PBEsol gives PtNiSi2 in Pmc2_1, No. 26 a N(E) within ~0.2 eV of EF of 0.238 states/eV per atom. LDA gives a (001)-oriented film of NiSi (about 11 Å thick, with Al for the outermost Si) a workfunction of 4.19 eV. As measured, bulk PbO (P4/nmm) has a smallest direct gap of 2.84 eV (300 K, optical absorption). PBE0@PBE gives an ultrathin sheet of α-PbO in P4/nmm, No. 129 (1 layer) a calculated direct gap Eg,dir of 4.335 eV. PBE predicts that L12-ordered AgAu3 has a calculated density of 16.25 g/cm^3, an average nearest-neighbor distance of 2.933 angstrom, a lattice parameter a of 4.148 angstrom, an average distance between Ag and its 12 nearest neighbours of 2.933 angstrom and an average distance between Au and its 12 nearest neighbours of 2.933 angstrom. SevenNet-0 (machine-learned potential) predicts that a substitutional Sn impurity at the Al site (SnAl) (11-fold site) in Pt2Al3 in P-3m1, No. 164 (under -0.8% of biaxial strain in the (0001) plane, 1 in 27) has a ΔE_sub of 1.20 eV. optB86b-vdW gives an ultrathin sheet of ordered Sn0.5Ge0.5Se2 in P2/m, No. 10 (2 layers) a workfunction of 5.84 eV. LDA predicts that a neutral O vacancy (VO) (site 5 of 7) in NaBH8O7 in P-1, No. 2 (34-atom cell) has a calculated largest energy gap near the Fermi level of 3.816 eV and a calculated electronic gap between occupied and empty levels of 3.816 eV. LAK gives a substitutional Mn impurity at the Si site (MnSi) (next to 4 Si) in Si5C3 in P-43m, No. 215 (1 in 20) (remark: doubtful: it includes the strain energy of another functional's geometry) a ΔE_sub of 2.95 eV. LDA gives a neutral Al-on-As antisite defect (AlAs) in In2AlP2As in P3m1, No. 156 (24-atom cell, from the pure elements) (remark: doubtful: it includes the strain energy of another functional's geometry) a formation energy E_f of 1.73 eV. PBE gives the (0001) surface of TiTa2 in P-3m1 (8.5 Å film) a workfunction of 3.64 eV. LDA predicts that the LaMnAs(100) surface in P4/nmm, No. 129 (10.0 Å film) has a calculated band gap of 0.00 eV. PBEsol predicts that Sc3B5P8 in Pm, No. 6 has a cell volume per atom of 14.3 Å³ per atom.